compound & space group & system & theory & remark & result & lab value \\
\hline
InAl3N4 & P3m1 & - & WC & - & calculated largest E$_g$ near the Fermi energy 1.161 eV; calculated E$_{LUMO}$ − E$_{HOMO}$ 1.161 eV & - \\
Mg2SnGeO6 & R3 & - & PBE & - & transverse elastic wave velocity in the polycrystal 3.963 km s⁻¹; elastic Debye temperature θ$_D$ 592.7 K & - \\
NbW$_2$MoSe$_8$ & Pmm2, No. 25 & neutral Mo$_{W}$ (site 1 of 2), supercell of 24 atoms & PBE+D3(BJ) & - & N(E) within ~0.4 eV of E$_F$ 0.266 states/eV per atom & - \\
SiC & Imm2 & B substituting for C, under +2.25% of biaxial strain in the (110) plane, 1 in 16 & PBE & - & cell parameter a 3.095 Å; length of lattice vector b 3.166 Å; unit-cell parameter c 4.478 Å; mean dopant–neighbour distance over the 4 closest atoms 1.968 Å; ΔV/V (per-atom volumes) 0.493 % & - \\
Ti$_3$NbCN$_3$ & R3m, No. 160 & neutral V$_{Ti}$ (site 1 of 3), 32-atom supercell, referenced to the pure elements & PBE & - & E$_f$ 3.23 eV & - \\
ordered W$_{0.375}$Mo$_{0.625}$N & Pm, No. 6 & neutral O$_{i}$, supercell of 32 atoms & LDA & - & N(E) within ~0.4 eV of E$_F$ 0.374 states/eV per atom & - \\
HgZn$_2$Te$_3$ & P3m1, No. 156 & (11-20)-oriented surface, t$_{film}$ = 6.6 Å & PBEsol & - & ionization energy 5.13 eV & - \\
ordered W$_{0.5}$Mo$_{0.5}$Se$_{0.5}$Te$_{1.5}$ & P3m1, No. 156 & Bi$_{Se}$, substituted fraction x = 1/4 & r²SCAN & doubtful: it includes the strain energy of another functional's geometry & substitution energy 1.98 eV & - \\
MoSiC$_2$ & P3m1, No. 156 & - & r²SCAN & doubtful & N(E) within ~0.2 eV of E$_F$ 0.258 states/eV per atom & - \\
Hf3S4Se2 & C2/m & - & HSE06@PBE & - & calculated lowest direct band-gap energy E$_{dir}$ 1.700 eV & - \\
hcp Cd & P63/mmc & - & PET-MAD-S 1.6 (machine-learned potential) & doubtful: it relaxed to a cell whose proportions differ from the given one's by over 8% & mean atomic volume 22.3 Å3/atom & volume = 21.59 Å³/atom (diffraction) \\
LiSbTe$_2$ & P-3m1, No. 164 & - & r2SCAN+rVV10 & - & directional harmonic mean hole mass ⟨1/m$_h$*⟩⁻¹ 0.285 m₀ & - \\
GaAlO$_3$ & R-3, No. 148 & (0001)-oriented surface, t$_{film}$ = 17.7 Å & PET-OMat-S (machine-learned potential) & - & surface energy γ 0.92 J/m2 & - \\
HfVO4 & Pmc21 & - & LAK & doubtful: it includes the strain energy of another functional's geometry & ΔH$_f$ -3.18 eV/atom & - \\
zinc-blende ZnS & F-43m & - & HSE06 & - & calculated VBM–CBM gap 3.24 eV & band gap = 3.8 eV (cubic, single crystal) \\
Li2AgSn2 & I41/amd & (001) surface, 5.0 Å film & PBEsol & - & average nearest-neighbor distance 2.701 Å; slab thickness d between the centres of the outermost atoms 3.298 Å; minimum atomic pair distance r$_{min}$ 2.629 Å & - \\
BiSb$_3$Te$_6$ & - & neutral Sb$_{Te}$ (site 2 of 6) in a sheet, 20-atom supercell, referenced to the pure elements & MACE-MPA-0 (machine-learned potential) & - & E$_f$ 0.59 eV & - \\
Cr$_2$VO$_4$ & Fd-3m, No. 227 & neutral v$_{O}$, supercell of 28 atoms & r²SCAN & - & N(E) within ~0.4 eV of E$_F$ 0.336 states/eV per atom; spin polarization near the Fermi level 83.41 %; net spin magnetization integrated over the cell 36 μ_B; largest local magnetic moment (spin contribution) 3.218 μ_B & - \\
C15 Be$_2$Cu & - & Pd$_{Cu}$, 12.5% Pd doping & PBE & - & cell parameter a 6.052 Å; mean dopant–neighbour distance over the 16 closest atoms 2.549 Å; ΔV/V (per-atom volumes) 1.507 % & - \\
CdMnBr$_2$Cl$_2$ & - & free-standing 2D crystal & PBE & - & ionization energy 6.10 eV & - \\
ordered Ga$_{0.5}$Al$_{0.5}$N & P4/mmm, No. 123 & (110)-oriented surface, t$_{film}$ = 8.3 Å & PBEsol & - & surface energy γ 1.24 J/m2 & - \\
ordered Sr$_{0.75}$Ca$_{0.25}$Si$_2$ & C222, No. 21 & - & r²SCAN & - & mean atomic volume 22.3 Å3/atom & - \\
ordered In$_{0.5}$Ga$_{0.5}$Sb & Cm, No. 8 & - & r²SCAN & - & N(E) within ~0.2 eV of E$_F$ 0.348 states/eV per atom & - \\
Sr3Ti2SnO9 & P4/mmm & F substituting for O (site 1 of 4), 1 in 18 & PBE & doubtful: the moment doesn't fit the electron count, so bands are partly filled on this k-mesh & net spin magnetization integrated over the cell 0.660 μ_B; largest local magnetic moment (spin contribution) 0.138 μ_B & - \\